Crystal & Symmetry & Case & Method & Remark & Largest spin moment on one atom [μB] & experiment \\
\hline
CdI2-type I$_2$Mn & - & 2D sheet, 2 layers & LDA & not the ground state & 4.217 & - \\
FeMnTe$_2$ (10$\bar{1}$0) surface & P$\bar{3}$m1 & 14.4 Å film & PBE & - & 3.632 & - \\
Cl$_4$CoLi$_2$ & Cmmm & - & r²SCAN & - & 2.601 & ordered moment = 2.1 μB (for Co, 1.5 K, zero-field neutron powder diffraction) \\
CdIr$_2$MgO$_{12}$Sr$_6$ & R32 & - & PBE & - & 0.540 & - \\
open-framework Si (Si24) & - & V$_\text{Si}^{0}$ center (site 2 of 3), 36-atom cell & rSCAN & - & 0.197 & - \\
FeO$_6$Pb$_2$Ta & Fm$\bar{3}$m & - & WC & - & 3.994 & FeO6Pb2Ta (alloy, R3m): ordered moment = 3.08 μB (for Fe, 10 K, neutron powder diffraction) \\
HfTi2VO8 & Cmmm & - & MS2 & - & 0.949 & - \\
rhombohedral Br$_3$Cr & - & 2D sheet, 2 layers & LDA (VWN) & - & 2.811 & - \\
calcite BLuO$_3$ & - & Ge$_\text{B}$ center, 1 in 6 & PBE & doubtful & 0.337 & - \\
CoFeP$_2$S$_6$ & C2 & 2D sheet, 2 layers & LDA & - & 3.105 & - \\
CdCsGdTe$_3$ & Cmcm & - & PBEsol & - & 6.907 & - \\
Al5PSbAs3 & P1 & neutral Al vacancy (next to 2 As and 2 Sb), 30-atom cell & HSE06 & - & 0.128 & - \\
BrMnP (100) surface & Pca2$_1$ & 8.8 Å film & PBE & not the ground state & 3.541 & - \\
SbFeO3 & R3c & - & PBE & - & 3.884 & - \\
GdNiSi (100) surface & P4/nmm & 4.0 Å film & PBEsol & - & 6.817 & - \\
MnHfO3 & R3c & - & r²SCAN & - & 3.983 & - \\
IrO$_2$ & Pa$\bar{3}$ & Cr$_\text{Ir}$ center, 1 in 8 & r²SCAN & doubtful & 2.188 & - \\
ordered Hf$_{0.75}$Ti$_{0.25}$O$_2$ & Fmm2 & Ta$_\text{Hf}$ center (8-fold site), 1 in 6 & PW91 & - & 0.446 & - \\
Ba$_2$LiO$_6$Os & Fm$\bar{3}$m & - & r²SCAN & - & 0.716 & - \\
FeO$_4$Sb & - & (110) thin film, about 7 Å thick (on the ordered crystal's own axes) & HSE06 & - & 2.811 & - \\
Fe$_2$O$_4$Zn & I4$_1$/amd & - & PBE & - & 3.786 & Fe2O4Zn (Fd-3m): ordered moment = 4 μB (for Fe, 4.2 K) \\
WVS3Se & P3m1 & Bi substituting for Se, 1 in 4 & r2SCAN+rVV10 & - & 0.708 & - \\
ThCr2B6 & Immm & F substituting for B (site 2 of 2), 16.7% F & PBEsol & doubtful: differences from other cells or methods may come from unequal k-meshes, smearings or other settings & 0.563 & - \\
F$_6$NiPt & R$\bar{3}$ & - & WC & - & 1.578 & - \\
SrCaScRuO6 & R3 & - & PW91 & - & 1.745 & - \\
CdCl$_4$Ni & C2/m & - & r2SCAN+rVV10 & - & 1.622 & - \\
BrClLi$_6$O$_2$ & P4/mmm & Ni$_\text{Li}$ center (site 2 of 3), 1 in 18 & r²SCAN & doubtful: differences from other cells or methods may come from unequal k-meshes, smearings or other settings & 0.780 & - \\
Ti3WTe6S2 & - & sheet & WC & doubtful: the smearing may have much effect on the result & 0.000 & - \\
VBr3 & R-3 & sheet, 2 layers & HSE06 & - & 1.909 & - \\
CrCsS$_2$ & R$\bar{3}$m & - & vdW-DF-cx & - & 3.145 & - \\
Mn$_2$P$_2$S$_5$Se & - & 2D sheet & PBE & not the ground state & 4.056 & - \\
CrNbO$_4$ & I4$_1$md & - & PBEsol & - & 2.263 & - \\